Simulation summary

Ti<sub>2</sub>CGe MAX phase, uniaxial strain ε = -1.5% along [0001] by MACE-MPA-0 (machine-learned potential) -> volume per atom 13.3 Å^3/atom
MgSiNi3 (Pm-3m) by LDA -> volume per atom 14.0 Å^3/atom
LaScO<sub>3</sub> (P-6m2) by PET-OMAD-S (machine-learned potential) -> volume per atom 18.6 Å^3/atom [measured: LaScO3 (Pnma): volume 13.31 Å³/atom (diffraction)]
fluorite-type TiH<sub>2</sub> by PBEsol -> volume per atom 7.0 Å^3/atom [measured: volume 7.25 Å³/atom (diffraction)]
Ru<sub>2</sub>Ge<sub>3</sub> (I4/mmm) by PBE -> volume per atom 14.9 Å^3/atom [measured: Ru2Ge3 (Pbcn): volume 15.11 Å³/atom (diffraction)]
elpasolite Cs<sub>2</sub>NaYF<sub>6</sub> by LDA -> volume per atom 16.9 Å^3/atom
NiAs-type NiS, under 10 GPa by PBEsol -> volume per atom 12.1 Å^3/atom [measured: NiS (P63/mmc) at ambient pressure: volume 13.71 Å³/atom (300 K, diffraction)]
TiAl2B6 (R-3m) by r2SCAN -> volume per atom 8.5 Å^3/atom
HfIr<sub>3</sub> (Pm-3m), under biaxial strain of +2.4% in the (001) plane by LDA -> volume per atom 15.2 Å^3/atom [measured: unstrained HfIr3 (Pm-3m): volume 15.23 Å³/atom (diffraction)]
Hf<sub>3</sub>MoAl<sub>2</sub>N<sub>2</sub> (P3m1) by r2SCAN -> volume per atom 15.0 Å^3/atom
K2NiF4-type Ba<sub>2</sub>SnO<sub>4</sub>, under 1.5 GPa by PBEsol -> volume per atom 16.0 Å^3/atom [measured: Ba2SnO4 (I4/mmm) at ambient pressure: volume 16.17 Å³/atom (diffraction)]
wurtzite GaN, uniaxial strain ε = -3% along [0001] by PET-OMAD-S (machine-learned potential) -> volume per atom 11.2 Å^3/atom [measured: unstrained GaN (P63mc): volume 11.52 Å³/atom (diffraction)]
cubic CdF<sub>2</sub>, under biaxial strain of +1.6% in the (001) plane by PET-OMat-S (machine-learned potential) -> volume per atom 14.1 Å^3/atom [measured: unstrained CdF2 (Fm-3m): volume 13.03 Å³/atom (diffraction)]
HgZn<sub>2</sub>S<sub>3</sub> (P3m1) by PBEsol -> volume per atom 21.2 Å^3/atom
antifluorite Rb<sub>2</sub>S, under 4 GPa by LDA -> volume per atom 30.8 Å^3/atom [measured: Rb2S (Fm-3m) at ambient pressure: volume 37.31 Å³/atom (diffraction)]
B1 SrS, under 2 GPa by PBE -> volume per atom 27.2 Å^3/atom [measured: SrS (Fm-3m) at ambient pressure: volume 27.14 Å³/atom (diffraction)]